{"compound": "CdO", "system": "(001) film, about 12 Å thick, with Mg for the outermost Cd", "method": "GGA-PBE", "computed minimum direct band gap [eV]": 1.417}
{"compound": "beta-InSe", "system": "isolated sheet, 1 layer", "method": "HSE", "computed minimum direct band gap [eV]": 2.461, "measured": "bulk InSe (P63/mmc): band gap 1.34 eV (12 K, photoluminescence)"}
{"compound": "MoSeTe", "space_group": "P-3m1", "method": "HSE06@PBE", "computed minimum direct band gap [eV]": 1.820}
{"compound": "MgZn2O3", "space_group": "Imm2", "method": "PBE+D3", "computed minimum direct band gap [eV]": 1.451, "measured": "MgZn2O3 (alloy, P63mc): band gap 3.99 eV (film, optical transmission)"}
{"compound": "KLaTiO4", "space_group": "P4/nmm", "method": "HSE", "computed minimum direct band gap [eV]": 4.180, "measured": "band gap 4.09 eV (powder)"}
{"compound": "ordered KCl0.5Br0.5 (1 1 0)", "space_group": "P4/mmm", "system": "13.1 Å film", "method": "GGA-PBE", "computed minimum direct band gap [eV]": 4.581}
{"compound": "FeSi-type OsSi", "space_group": "P213", "method": "HSE", "computed minimum direct band gap [eV]": 1.212, "measured": "band gap 0.34 eV (cubic)"}
{"compound": "NbVO5 (0 1 0)", "space_group": "Cm", "system": "7.4 Å film", "method": "LDA", "computed minimum direct band gap [eV]": 1.919}